{"compound": "PbTe2", "space_group": "I4/mcm, tetragonal", "method": "DFT-PBEsol", "remark": "without LO-TO splitting", "top optical phonon [cm-1]": 166}
{"compound": "Ba3InO4F", "space_group": "I4/mcm", "method": "DFT-HSE06", "remark": "without LO-TO splitting", "top optical phonon [cm-1]": 610}
{"compound": "Ga4BP5", "space_group": "I-4m2", "method": "GFN1-xTB (tight binding)", "remark": "without LO-TO splitting", "top optical phonon [cm-1]": 572}
{"compound": "Cu2SnS3", "space_group": "Cc", "system": "at 9 GPa", "method": "PET-MAD-S 1.6 (machine-learned potential)", "remark": "without LO-TO splitting", "top optical phonon [cm-1]": 401}
{"compound": "Al4NAs2P", "space_group": "P3m1", "method": "DFT-PBEsol", "remark": "without LO-TO splitting", "top optical phonon [cm-1]": 688}
{"compound": "AgCd2InS4", "space_group": "I-42m, tetragonal", "method": "DFT-HSE06", "remark": "without LO-TO splitting", "top optical phonon [cm-1]": 318}
{"compound": "Ga2AlN2P", "space_group": "Imm2, orthorhombic", "system": "+0.5% biaxial strain in the (100) plane", "method": "DFT-PBEsol", "remark": "without LO-TO splitting", "top optical phonon [cm-1]": 640}
{"compound": "Sr2GeSe3", "space_group": "P-3m1, trigonal", "method": "DFT-PBEsol", "remark": "without LO-TO splitting", "top optical phonon [cm-1]": 185}
{"compound": "Li2SrSe2", "space_group": "P-3m1, trigonal", "method": "DFT-PBEsol", "remark": "without LO-TO splitting", "top optical phonon [cm-1]": 355}
{"compound": "FrRb2Ag3P2", "space_group": "R-3m, rhombohedral", "method": "DFT-HSE06", "remark": "without LO-TO splitting", "top optical phonon [cm-1]": 301}
{"compound": "Cs3TaS2Se2", "space_group": "Fmm2, orthorhombic", "method": "MACE-MPA-0 (machine-learned potential)", "remark": "without LO-TO splitting", "top optical phonon [cm-1]": 405}
{"compound": "B3N2P", "space_group": "Imm2, orthorhombic", "method": "BLYP", "remark": "without LO-TO splitting", "top optical phonon [cm-1]": 982}
{"compound": "ZnAl2GeN4", "space_group": "I-42m, tetragonal", "method": "PET-MAD-S 1.6 (machine-learned potential)", "remark": "without LO-TO splitting", "top optical phonon [cm-1]": 742}
{"compound": "L12 MnPt3", "space_group": "Pm-3m", "system": "+1% biaxial strain in the (111) plane", "method": "DFT-r2SCAN", "remark": "without LO-TO splitting", "top optical phonon [cm-1]": 207}
{"compound": "V7Ir", "space_group": "I4/mmm, tetragonal", "method": "PET-OMat-S (machine-learned potential)", "remark": "without LO-TO splitting", "top optical phonon [cm-1]": 303}
{"compound": "CdI2-type silicon disulfide", "space_group": "P-3m1, trigonal", "system": "at 4.5 GPa", "experiment": "SiS2 (bulk chain structure of edge-sharing tetrahedra, Ibam) at ambient pressure: highest zone-centre phonon 630 cm⁻¹ (Raman)", "method": "rev-vdW-DF2", "remark": "without LO-TO splitting", "top optical phonon [cm-1]": 570}
{"compound": "Ga3Al3P2Sb4", "space_group": "P3m1, trigonal", "system": "-1.5% uniaxial strain along [11-20]", "method": "DFT-PBEsol", "remark": "without LO-TO splitting", "top optical phonon [cm-1]": 416}
{"compound": "Cs2Cd2SSe2", "space_group": "C2/m, monoclinic", "system": "-2% biaxial strain in the (100) plane", "method": "DFT-HSE06", "remark": "without LO-TO splitting", "top optical phonon [cm-1]": 329}
{"compound": "Ca3PbS4", "space_group": "P4/mmm, tetragonal", "method": "DFT (LDA)", "remark": "without LO-TO splitting", "top optical phonon [cm-1]": 281}
{"compound": "BaSrS2O8", "space_group": "R-3", "system": "on the lattice of BaSrSe2O8", "method": "DFT-PBEsol", "remark": "without LO-TO splitting", "top optical phonon [cm-1]": 1133}
{"compound": "InAl3P2Sb2", "space_group": "Cmm2, orthorhombic", "method": "DFT-PBEsol", "remark": "without LO-TO splitting", "top optical phonon [cm-1]": 376}
{"compound": "ThNBr", "space_group": "P4/nmm", "system": "-1.5% biaxial strain in the (001) plane", "method": "DFT-r2SCAN", "remark": "without LO-TO splitting", "top optical phonon [cm-1]": 602}
{"compound": "zincblende zinc selenide", "system": "+3.38% shear strain between [110] and [001]", "experiment": "unstrained ZnSe (zinc blende, F-43m): highest zone-centre phonon 205 cm⁻¹ (powder, 300 K, Raman scattering)", "method": "DFT-PBEsol", "remark": "without LO-TO splitting", "top optical phonon [cm-1]": 212}
{"compound": "LiYLuF7", "space_group": "Amm2, orthorhombic", "method": "DFT-PBEsol", "remark": "without LO-TO splitting", "top optical phonon [cm-1]": 524}